DFT results

With PBE, we obtain for Ba2SrO3 (space group P-3m1, No. 164) (at a pressure of 4 GPa) a frequency of the lowest Γ-point optical mode (negative values denote imaginary frequencies) of 63.14 cm-1 and a mean electronic dielectric constant ε_∞ of 4.188.
With PBE, we obtain for cubic Laves phase CaAl2 (at a pressure of 0.5 GPa) a DOS within ~0.2 eV of E_F of 0.450 states/eV per atom.
With PBEsol, we obtain for AgAsO2 (space group C2, No. 5) (uniaxial strain ε = +1% along [001]) a volume of 16.3 Å3/atom.
With PBE, we obtain for Pt3PdGeSi3 (space group Pm) a DOS within ~0.2 eV of E_F of 0.253 states/eV per atom.
Calculations on zinc-blende CdTe (space group F-43m) with LDA (remark: without LO-TO splitting) yield a highest phonon wavenumber at q = 0 (without LO–TO splitting) of 154 cm-1. Measurements on it find a highest zone-centre phonon of 141 cm⁻¹ (Raman scattering).
Calculations on RhAl5 (space group Amm2, No. 38) (uniaxial strain ε = +1.5% along [010]) with PBEsol yield a DOS within ~0.2 eV of E_F of 0.389 states/eV per atom, a strain energy per atom of 1.397 meV atom⁻¹ and a uniaxial stress (+ tensile, − compressive) of 2.099 GPa.
Calculations on Pb3Ge13 (space group P3m1, No. 156) with PET-OMat-S (machine-learned potential) yield a frequency of the lowest Γ-point optical mode (negative values denote imaginary frequencies) of 20.30 cm-1.
Calculations on RbCo2As2 (space group I4/mmm, No. 139) (lattice fixed to that of CsCo2As2) with MS2 yield a DOS within ~0.2 eV of E_F of 0.373 states/eV per atom.
With PBE, we obtain for LaY (space group P-6m2) (at 4 GPa) a volume of 31.5 Å3/atom.
With PBE, we obtain for Pt5InAs (space group P4/mmm) a ΔH_f of -0.33 eV per atom.
With PET-OMat-S (machine-learned potential), we obtain for Li4Ru3NiO8 (space group R-3m) a G_H of 44.87 GPa, an isotropic Young's modulus in the Voigt–Reuss–Hill (VRH) scheme of 118.3 GPa, an elastic constant C11 of 171.2 GPa, an elastic constant C12 of 80.92 GPa, an elastic constant C13 of 69.88 GPa and an elastic constant C33 of 195.9 GPa.
Calculations on Sr2PbTiO6 (space group P4mm, No. 99) with PBE yield a directionally averaged hole effective mass (harmonic mean) of 1.571 m_0 and an energy relative to the P4/mmm phase of -25.88 meV atom⁻¹.
Calculations on a 2D sheet of BN with r²SCAN yield an electron affinity of 0.80 eV.
With PBE, we obtain for NaGdO2 (space group I41/amd, No. 141) ((001)-plane biaxial strain: +3%, cell clamped out of plane) a frequency of the lowest Γ-point optical mode (negative values denote imaginary frequencies) of 76.33 cm-1.
With HSE06, we obtain for SnWO5 (space group Cm) (+1.5% biaxial strain in the (001) plane) a calculated band gap of 3.73 eV.
With r²SCAN+D3(BJ), we obtain for RbAlH4 (space group I-4m2, No. 119) (remark: doubtful: it includes the strain energy of another functional's geometry) a ΔH_f of -0.24 eV per atom.
With PBEsol, we obtain for LuAl3O6 (space group R3, No. 146) a ρ of 6.118 g/cm^3, an average nearest-neighbor distance of 1.902 Å, a cell length a of 5.001 Å, a length of lattice vector c of 13.23 Å and a mean Lu-site bond distance (CN = 6) of 2.232 Å.
With PBE+D3(BJ), we obtain for In2Al2P3Sb (space group Cmm2) (remark: doubtful: it includes the strain energy of another functional's geometry) a ΔH_f of -0.26 eV per atom.
With PBE, we obtain for NiCuAl3 (space group P-3m1) a ρ of 4.688 g/cm^3, an average nearest-neighbor distance of 2.437 Å, a cell length a of 4.110 Å, a length of lattice vector c of 9.838 Å and a mean Ni-site bond distance (CN = 11) of 2.570 Å.
With optB88-vdW, we obtain for CuSbPI (space group P3m1, No. 156) (remark: doubtful: so small a gap may close between the k-points) a calculated band gap of 0.08 eV.
With HSEsol, we obtain for a 2D sheet of Sc2Sb2S3Te3 a calculated band gap of 1.29 eV.
Calculations on Ga2AlN3 (space group P63mc, No. 186) with PBEsol yield a volume of 11.1 Å3/atom.
With PBEsol, we obtain for Ga5BP6 (space group Cm, No. 8) a ρ of 4.097 g/cm^3, an average nearest-neighbor distance of 2.189 Å, a cell length a of 6.462 Å, a unit-cell parameter b of 11.21 Å, a length of lattice vector c of 6.463 Å and a lattice angle β of the conventional cell of 109.3 °.
With PBE, we obtain for WRe (space group Cmmm) a DOS within ~0.2 eV of E_F of 0.850 states/eV per atom, an average Fermi velocity of 6.783 10⁵ m/s, a G_H of 139.7 GPa, an isotropic Young's modulus in the Voigt–Reuss–Hill (VRH) scheme of 367.5 GPa, a Poisson's ratio from the Hill-averaged bulk and shear moduli of 0.315 and a v_L (polycrystal) of 5.117 km s⁻¹.